Computed values

Crystal	Space group	System	Functional	Remark	Result	experiment
tetragonal MgY₂Cu₂	P4/mbm	-	r2SCAN meta-GGA	-	a-axis length 7.669 angstrom; length of lattice vector c 3.665 angstrom	a = 7.627, c = 3.741 Å (X-ray diffraction)
tetragonal V₆Ga₂C	I4/mmm	neutral vanadium vacancy defect (14-fold site), 36 atoms per supercell	HSE06 hybrid DFT	doubtful: the average over energy may be far from the value at the Fermi level itself, and can even change the other way	density of states within about 0.4 eV of the Fermi energy 0.497 states/eV per atom	-
SnSi5	Cmc21	In substituting for Si (site 2 of 5), 1 in 30	OFR2	doubtful: it includes the strain energy of another functional's geometry	ΔE_sub 0.71 eV	-
tetragonal HfSiO₄	I4₁/amd	lead incorporated on the hafnium sublattice, site fraction 1/6	r2SCAN meta-GGA	-	a-axis length 6.581 angstrom; length of lattice vector c 6.001 angstrom; mean dopant–neighbour distance over the 8 closest atoms 2.251 angstrom; relative change in volume per atom 1.384 %	-
MgYNi2Si2	P-3m1	(11-20) surface, 8.1 Å film	DFT-LDA	-	density of states within about 0.2 eV of the Fermi energy 0.657 states/eV per atom	-
Ga3Al2P4Sb	R3m	(11-20) surface, 7.9 Å film	DFT (PBEsol)	-	calculated smallest direct gap 1.190 eV	-
trigonal HfPd₂Te₆	P3̄m1	bromine incorporated on the tellurium sublattice (site 2 of 3), site fraction 1/24	BEEF-vdW	-	density of states within about 0.4 eV of the Fermi energy 0.495 states/eV per atom	-
NaFeH3	P63/mmc	Cr substituting for Fe, 1 in 6	r2SCAN meta-GGA	-	density of states within about 0.4 eV of the Fermi energy 0.289 states/eV per atom; spin polarization around the Fermi energy -46.72 %; net spin magnetisation per cell 10.23 Bohr magnetons; largest on-site spin moment 2.889 Bohr magnetons	-
orthorhombic Ti₅VGa₆	Immm	-	PET-OMat-S (machine-learned potential)	-	compression modulus 118 GPa	-
SrCaO2	P4/mmm	-	HSE06 hybrid DFT	-	calculated smallest direct gap 4.937 eV	-
CaSc4Ga5	P4/mmm	(101) surface, 9.9 Å film	r2SCAN meta-GGA	-	density of states within about 0.2 eV of the Fermi energy 0.575 states/eV per atom	-
trigonal CoAl₅	P3̄m1	-	HSE06 hybrid DFT	-	calculated band gap Eg 0.00 eV	-